Calculated properties

Within r2SCAN, Cr<sub>3</sub>N in C222<sub>1</sub> is found to have a 44 component of the elastic stiffness tensor in Voigt notation of 93.8 GPa, a 55 component of the elastic stiffness tensor in Voigt notation of 117 GPa and a 66 component of the elastic stiffness tensor in Voigt notation of 83.6 GPa.
Gd5Y3O12 in I212121 was studied in r2SCAN, where its 44 component of the elastic stiffness tensor in Voigt notation equals 68.8 GPa, its 55 component of the elastic stiffness tensor in Voigt notation equals 68.7 GPa and its 66 component of the elastic stiffness tensor in Voigt notation equals 69.2 GPa.
matlockite-type barium fluorochloride in P4/nmm was studied in r2SCAN, where its 11 component of the elastic stiffness tensor in Voigt notation equals 77.0 GPa, its 12 component of the elastic stiffness tensor in Voigt notation equals 26.0 GPa, its 13 component of the elastic stiffness tensor in Voigt notation equals 37.4 GPa, its 33 component of the elastic stiffness tensor in Voigt notation equals 65.2 GPa, its 44 component of the elastic stiffness tensor in Voigt notation equals 21.1 GPa and its 66 component of the elastic stiffness tensor in Voigt notation equals 24.4 GPa. Experimentally, BaClF (P4/nmm) has a C11 of 71.9 GPa (sound velocities), a C12 of 28.2 GPa (sound velocities), a C13 of 31.9 GPa (sound velocities), a C33 of 65.6 GPa (sound velocities), a C44 of 20.4 GPa (sound velocities) and a C66 of 23.8 GPa (sound velocities).
Within r2SCAN, Sc<sub>4</sub>SiSe<sub>3</sub> in P2/c is found to have a 11 component of the elastic stiffness tensor in Voigt notation of 151 GPa, a 12 component of the elastic stiffness tensor in Voigt notation of 42.7 GPa, a 13 component of the elastic stiffness tensor in Voigt notation of 55.3 GPa, a 22 component of the elastic stiffness tensor in Voigt notation of 150 GPa, a 23 component of the elastic stiffness tensor in Voigt notation of 52.8 GPa and a 33 component of the elastic stiffness tensor in Voigt notation of 140 GPa.
Within r2SCAN+rVV10, Sn<sub>6</sub>PTe<sub>3</sub>S<sub>2</sub> in C2/m is found to have a 46 component of the elastic stiffness tensor in Voigt notation of 16.2 GPa.
rubidium cadmium bromide in Pnma was studied in r2SCAN+rVV10, where its 44 component of the elastic stiffness tensor in Voigt notation equals 12.7 GPa, its 55 component of the elastic stiffness tensor in Voigt notation equals 10.1 GPa and its 66 component of the elastic stiffness tensor in Voigt notation equals 16.2 GPa.
Within r2SCAN+rVV10, C<sub>10</sub>H<sub>5</sub>Cl<sub>4</sub>NS<sub>2</sub> in P2<sub>1</sub> is found to have a 44 component of the elastic stiffness tensor in Voigt notation of -0.1 GPa, a 55 component of the elastic stiffness tensor in Voigt notation of 7.0 GPa, a 66 component of the elastic stiffness tensor in Voigt notation of 2.5 GPa, a 15 component of the elastic stiffness tensor in Voigt notation of 4.1 GPa, a 25 component of the elastic stiffness tensor in Voigt notation of -1.3 GPa and a 35 component of the elastic stiffness tensor in Voigt notation of 1.9 GPa.
Within r2SCAN+rVV10, Sc<sub>2</sub>TeSe<sub>2</sub> in Immm is found to have a 44 component of the elastic stiffness tensor in Voigt notation of 19.6 GPa, a 55 component of the elastic stiffness tensor in Voigt notation of 40.4 GPa and a 66 component of the elastic stiffness tensor in Voigt notation of 31.7 GPa.
Within r2SCAN, MoTe<sub>2</sub>O<sub>7</sub> in P2<sub>1</sub>/c is found to have a 44 component of the elastic stiffness tensor in Voigt notation of 42.4 GPa, a 55 component of the elastic stiffness tensor in Voigt notation of 31.9 GPa, a 66 component of the elastic stiffness tensor in Voigt notation of 18.8 GPa, a 15 component of the elastic stiffness tensor in Voigt notation of 7.0 GPa, a 25 component of the elastic stiffness tensor in Voigt notation of 3.3 GPa and a 35 component of the elastic stiffness tensor in Voigt notation of 10.0 GPa.
Ti<sub>2</sub>IrTe<sub>6</sub> in C2/m was studied in r2SCAN+rVV10, where its 44 component of the elastic stiffness tensor in Voigt notation equals 18.8 GPa, its 55 component of the elastic stiffness tensor in Voigt notation equals 21.5 GPa, its 66 component of the elastic stiffness tensor in Voigt notation equals 15.2 GPa, its 15 component of the elastic stiffness tensor in Voigt notation equals 5.8 GPa, its 25 component of the elastic stiffness tensor in Voigt notation equals 0.6 GPa and its 35 component of the elastic stiffness tensor in Voigt notation equals 16.6 GPa.
Within r2SCAN, orthorhombic dicobalt silicide is found to have a 11 component of the elastic stiffness tensor in Voigt notation of 354 GPa, a 12 component of the elastic stiffness tensor in Voigt notation of 142 GPa, a 13 component of the elastic stiffness tensor in Voigt notation of 145 GPa, a 22 component of the elastic stiffness tensor in Voigt notation of 426 GPa, a 23 component of the elastic stiffness tensor in Voigt notation of 193 GPa and a 33 component of the elastic stiffness tensor in Voigt notation of 410 GPa.
Within r2SCAN+rVV10, tetragonal silver iodide is found to have a 11 component of the elastic stiffness tensor in Voigt notation of 32.3 GPa, a 12 component of the elastic stiffness tensor in Voigt notation of 11.3 GPa, a 13 component of the elastic stiffness tensor in Voigt notation of 14.3 GPa, a 33 component of the elastic stiffness tensor in Voigt notation of 18.8 GPa, a 44 component of the elastic stiffness tensor in Voigt notation of 9.1 GPa and a 66 component of the elastic stiffness tensor in Voigt notation of 3.3 GPa.
Within r2SCAN, MgAu<sub>5</sub> in C2/m is found to have a 11 component of the elastic stiffness tensor in Voigt notation of 159 GPa, a 12 component of the elastic stiffness tensor in Voigt notation of 125 GPa, a 13 component of the elastic stiffness tensor in Voigt notation of 117 GPa, a 22 component of the elastic stiffness tensor in Voigt notation of 155 GPa, a 23 component of the elastic stiffness tensor in Voigt notation of 129 GPa and a 33 component of the elastic stiffness tensor in Voigt notation of 164 GPa.
CaGd<sub>4</sub>O<sub>7</sub> in P-1 was studied in r2SCAN, where its 24 component of the elastic stiffness tensor in Voigt notation equals 15.1 GPa, its 25 component of the elastic stiffness tensor in Voigt notation equals 0.2 GPa, its 26 component of the elastic stiffness tensor in Voigt notation equals -0.4 GPa, its 34 component of the elastic stiffness tensor in Voigt notation equals 15.7 GPa, its 35 component of the elastic stiffness tensor in Voigt notation equals -0.4 GPa and its 36 component of the elastic stiffness tensor in Voigt notation equals -0.3 GPa.
Within r2SCAN, La<sub>3</sub>CoGaS<sub>7</sub> in P6<sub>3</sub> is found to have a 11 component of the elastic stiffness tensor in Voigt notation of 106 GPa, a 12 component of the elastic stiffness tensor in Voigt notation of 36.8 GPa, a 13 component of the elastic stiffness tensor in Voigt notation of 48.4 GPa, a 33 component of the elastic stiffness tensor in Voigt notation of 60.1 GPa and a 44 component of the elastic stiffness tensor in Voigt notation of 34.6 GPa.
Within r2SCAN, ZnSnP<sub>4</sub>O<sub>12</sub> in C2/c is found to have a 44 component of the elastic stiffness tensor in Voigt notation of 23.3 GPa, a 55 component of the elastic stiffness tensor in Voigt notation of 37.7 GPa, a 66 component of the elastic stiffness tensor in Voigt notation of 26.4 GPa, a 15 component of the elastic stiffness tensor in Voigt notation of -3.9 GPa, a 25 component of the elastic stiffness tensor in Voigt notation of -9.3 GPa and a 35 component of the elastic stiffness tensor in Voigt notation of 3.2 GPa.